Calculated properties

compound; symmetry; functional; average volume per atom [Å³/atom]; experiment
NiBaGe; Pnma, #62; r2SCAN+SOC; 25.2; volume 25.03 Å³/atom (293 K, diffraction)
GaZnAu4Sc2; R-3m, #166; PBEsol; 17.1; -
alpha-gadolinium sesquisulfide; -; PBEsol; 21.3; volume 22.06 Å³/atom (293 K, diffraction)
Ir4Zr4Si3Ge; Pm, #6; SevenNet-0 (machine-learned potential); 16.6; -
Al3Ni2CoZr3; P-62m, #189; PET-OMat-S (machine-learned potential); 15.9; -
Ga2IrTi5; I4/mmm, #139; MACE-MPA-0 (machine-learned potential); 15.9; -
Zr3FeAl3Si2; P-62m; PET-OMat-S (machine-learned potential); 16.6; -
full-Heusler AuBa2Sb; -; PBEsol; 33.3; -
La2SrBaN2Se2; Pc, #7; PET-OMat-S (machine-learned potential); 29.2; -
ordered Sr0.75Ca0.25S; Cmmm, #65; PBEsol; 25.5; -
VRu3Te6; R-3; BEEF-vdW; 23.2; -
wurtzite zinc oxide; -; WC; 11.7; volume 11.90 Å³/atom (298 K, diffraction)